At the Boltzmann equation in PET-MAD, on a structure that the potential relaxed and DFT didn't level, tetragonal CuInTe2 (copper indium telluride) in No. 115 (temperature: 300) shows a relative coherence contribution to the lattice thermal conductivity at 300 K (BTE, machine-learned potential) of 0.45 %, a four-phonon scattering fraction for heat-carrying phonons at 300 K (BTE, MLIP) of 20.6 %, a MLIP-BTE mean free path Λ50 at 50% thermal conductivity accumulation at 300 K of 120.3 nm, a lattice thermal conductivity κa at 300 K (Boltzmann transport, ML potential) of 10.31 W/(m K), a MLIP-based phonon thermal conductivity in the b direction at 300 K from Boltzmann transport theory of 10.31 W/(m K) and a c-axis lattice thermal conductivity at 300 K from the Boltzmann transport equation with a machine-learned potential of 8.50 W/(m K). As measured, CuInTe2 (I-42d) has a thermal conductivity of 4.4 W/(m K) (polycrystal, 98% dense, 300 K, absolute steady-state method). As measured, CuInTe2 (chalcopyrite, I-42d) has a thermal conductivity of 4.9 W/(m K) (300 K). According to Boltzmann equation in PET-OMat, on a structure that the potential relaxed and DFT didn't, monoclinic Mg4VO5 in No. 12 (temperature: 300) has a relative coherence contribution to the lattice thermal conductivity at 300 K (BTE, machine-learned potential) of 3.21 %, a four-phonon scattering fraction for heat-carrying phonons at 300 K (BTE, MLIP) of 8.9 %, a MLIP-BTE mean free path Λ50 at 50% thermal conductivity accumulation at 300 K of 27.3 nm, a lattice thermal conductivity κa at 300 K (Boltzmann transport, ML potential) of 20.06 W/(m K), a MLIP-based phonon thermal conductivity in the b direction at 300 K from Boltzmann transport theory of 23.71 W/(m K) and a c-axis lattice thermal conductivity at 300 K from the Boltzmann transport equation with a machine-learned potential of 17.72 W/(m K). According to Boltzmann equation in PET-MAD, on a structure that the potential relaxed and DFT didn't, monoclinic BaCdTe2 in No. 15 (temperature: 300) has a relative coherence contribution to the lattice thermal conductivity at 300 K (BTE, machine-learned potential) of 48.96 %, a four-phonon scattering fraction for heat-carrying phonons at 300 K (BTE, MLIP) of 11.5 %, a MLIP-BTE mean free path Λ50 at 50% thermal conductivity accumulation at 300 K of 7.5 nm, a lattice thermal conductivity κa at 300 K (Boltzmann transport, ML potential) of 0.33 W/(m K), a MLIP-based phonon thermal conductivity in the b direction at 300 K from Boltzmann transport theory of 0.32 W/(m K) and a c-axis lattice thermal conductivity at 300 K from the Boltzmann transport equation with a machine-learned potential of 0.39 W/(m K). According to Boltzmann equation in PET-MAD, on a structure that the potential relaxed and DFT didn't, orthorhombic CaRh2O4 in No. 62 (temperature: 300) has a relative coherence contribution to the lattice thermal conductivity at 300 K (BTE, machine-learned potential) of 4.02 %, a four-phonon scattering fraction for heat-carrying phonons at 300 K (BTE, MLIP) of 18.4 %, a MLIP-BTE mean free path Λ50 at 50% thermal conductivity accumulation at 300 K of 40.2 nm, a lattice thermal conductivity κa at 300 K (Boltzmann transport, ML potential) of 5.24 W/(m K), a MLIP-based phonon thermal conductivity in the b direction at 300 K from Boltzmann transport theory of 23.05 W/(m K) and a c-axis lattice thermal conductivity at 300 K from the Boltzmann transport equation with a machine-learned potential of 8.81 W/(m K).